Calculated properties

USbTe (P4/nmm) was studied in PBEsol, where its magnetic moment equals 0.86 Bohr magnetons per atom. As measured, USbTe (P4/nmm) has a saturation moment per atom of 0.64 μB (5 K, spontaneous moment from easy-axis magnetisation). VTiHf2O8 (Pmmn) was studied in HSE06, where its magnetic moment equals 0.08 Bohr magnetons per atom. Within r2SCAN, CuMg7O8 (R-3m) (10 GPa) is found to have a magnetic moment of 0.06 Bohr magnetons per atom. Fe2AgSbTe4 (Aem2) was studied in PBEsol (remark: not the ground state), where its magnetic moment equals 0.69 Bohr magnetons per atom. WCoY2O6 (R-3) was studied in PBEsol (remark: doubtful), where its magnetic moment equals 0.30 Bohr magnetons per atom. Within WC, Cu2AgCo (P2/m) is found to have a magnetic moment of 0.35 Bohr magnetons per atom. Within PBEsol, MnFe4Co3 (Pmm2) (remark: doubtful) is found to have a magnetic moment of 0.52 Bohr magnetons per atom. Within r2SCAN+rVV10, Fe5Si (P-3m1) is found to have a magnetic moment of 2.06 Bohr magnetons per atom. ZnRh5Co4 (P4/mmm) (ε_[100] = -1%, uniaxial) was studied in PBEsol, where its magnetic moment equals 0.69 Bohr magnetons per atom. Within r2SCAN, CuCoMg2O6 (R3) is found to have a magnetic moment of 0.40 Bohr magnetons per atom. InAu2Ti (P4/mmm) was studied in PBEsol, where its magnetic moment equals 0.18 Bohr magnetons per atom. Within PBEsol, PbFeBa2S6 (P4/mmm) is found to have a magnetic moment of 0.37 Bohr magnetons per atom. B2 iron monoaluminide was studied in r2SCAN+SOC, where its magnetic moment equals 0.40 Bohr magnetons per atom. Ga2Nb2Fe (P4/mbm) was studied in MS-PBEl, where its magnetic moment equals 0.43 Bohr magnetons per atom. Within r2SCAN+rVV10, NbTiMoO6 (P3m1) (remark: doubtful: a missing or small moment may come from starting with too little spin, or none) is found to have a magnetic moment of 0.00 Bohr magnetons per atom. Within PBEsol+SOC, MoNiCl6 (R-3) is found to have a magnetic moment of 0.00 Bohr magnetons per atom. ReO3-type iron(III) fluoride (Pm-3m) (spin spiral with a rotation angle of 90°) was studied in HSE06, where its magnetic moment equals 0.00 Bohr magnetons per atom. Within PBEsol, ZnCoHfSc (P4mm) ((110)-layered antiferromagnetic order) (remark: doubtful) is found to have a magnetic moment of 0.00 Bohr magnetons per atom. AuPd2Mn (Fm-3m) was studied in PBEsol, where its magnetic moment equals 1.14 Bohr magnetons per atom. sodium chromium disulfide (P-3m1) was studied in PBEsol, where its magnetic moment equals 0.75 Bohr magnetons per atom. Co2Pt (Cmcm) (spins up-down-up-down) was studied in LDA, where its magnetic moment equals 0.00 Bohr magnetons per atom. Ga2NiMnSr (C2) was studied in PBEsol, where its magnetic moment equals 0.54 Bohr magnetons per atom. MnHf2Se4 (C2/m) (lattice parameters set to Hf2MnS4 values) was studied in r2SCAN, where its magnetic moment equals 0.56 Bohr magnetons per atom. RhFe4Cr (F-43m) (under biaxial strain of +2.25% in the (001) plane) was studied in r2SCAN, where its magnetic moment equals 2.56 Bohr magnetons per atom.